Computed values

## CaIrSn2 [Cmcm], (170) surface
r2SCAN results
vacuum work function: 3.5 eV

## Cr4CaC4 [I4/m, no. 87]
r2SCAN results
shear elastic modulus: 99 GPa
elastic modulus (E): 253 GPa

## NiAg3F6 [P2_1/c, no. 14]
r²SCAN+U results
site magnetic moment (max.): 1.68 μB
volume magnetization μ0M: 0.09 T
energy advantage of parallel spin alignment over the best alternative arrangement: 2 meV per magnetic atom

## Al4Fe3Mn2 [C2/m, no. 12]
r2SCAN results
remark: the magnetic order is undecided
site magnetic moment (max.): 3.20 μB
volume magnetization μ0M: 0.00 T
Fermi-level spin polarization magnitude: 0.00 %
energy advantage of parallel spin alignment over the best alternative arrangement: -3 meV per magnetic atom

## B1 BaSe, (100) surface plane
r2SCAN results
γ_surf: 0.3 J/m²

## Ho4BS3 [Cmmm, no. 65]
r2SCAN results
remark: 4f moments left out
magnetic moment: 0.0 μ_B/atom

## MnSeO4 [Cmcm, no. 63]
r²SCAN+U results
site magnetic moment (max.): 4.21 μB
volume magnetization μ0M: 0.00 T
energy advantage of parallel spin alignment over the best alternative arrangement: -11 meV per magnetic atom
measured: ordered moment = 4.76 μB (α, NiSO4 type, for Mn, 5 K, neutron diffraction)

## pyrite-type SiO2
r2SCAN results
magnetic moment: 0.0 μ_B/atom

## Ca2Pb [Pnma]
r2SCAN results
ΔHf: -0.7 eV per atom
measured: formation enthalpy = -215.6 kJ/mol, or -0.7448 eV/atom

## ZnNi3B4O10 [P1]
r²SCAN+U results
magnetic moment: 0.0 μ_B/atom

## AgFe2AlTe4 [I-42m]
r²SCAN+rVV10 results
site magnetic moment (max.): 3.28 μB
volume magnetization μ0M: 0.00 T
energy advantage of parallel spin alignment over the best alternative arrangement: -125 meV per magnetic atom

## cubic CdS [F-43m, no. 216]
HSE06 results
theoretical bandgap energy: 2.1 eV
measured: band gap = 2.4 eV (sphalerite)

## ZnMn3C [Pm-3m, no. 221]
r2SCAN results
cell volume per atom: 13 Å3/atom

## CoRb2F4 [I4/mmm, no. 139], (001) surface plane
r2SCAN results
E_vac − E_VBM: 3.0 eV

## P2O3F4 [Pcca]
HSE06+D3 results
magnetic moment: 0.0 μ_B/atom

## AlTi3 [P6_3/mmc, no. 194], (20-21) surface plane
r2SCAN results
γ_surf: 2.1 J/m²

## Al2NiHo [Cmcm, no. 63]
r2SCAN results
incompressibility: 101 GPa

## Ga2Ti5N3 [R-3m], (01-18) surface
r2SCAN results
vacuum work function: 3.4 eV

## HfVO4 [P2/c]
HSE06 results
theoretical bandgap energy: 2.8 eV

## scheelite-type WBaO4 [I4_1/a, no. 88]
a learned potential, at 300 K with vibrations, on a structure that the potential relaxed and DFT didn't results
MLIP atomic volume at room temperature with phonon contributions: 16.69 Å3/atom

## Pt3Fe [P-6m2, no. 187]
r2SCAN results
cell volume per atom: 15 Å3/atom
measured: Pt3Fe (Pm-3m): volume = 14.42 Å³/atom (diffraction)

## CuSe2 [Pa-3, no. 205]
r2SCAN results
mean discharge potential against lithium with a lower cut-off of 0.05 V: 1.83 V
gravimetric Li capacity (0.05 V lower cut-off): 545 mAh/g
relative volume change upon reaction with lithium down to 0.05 V: 121 %

## NaCuSO4F [C2/c, no. 15]
r²SCAN+U results
site magnetic moment (max.): 0.77 μB
volume magnetization μ0M: 0.00 T
energy advantage of parallel spin alignment over the best alternative arrangement: -16 meV per magnetic atom

## Zn2TiO4 [P4322]
r2SCAN results
shear elastic modulus: 66 GPa
elastic modulus (E): 175 GPa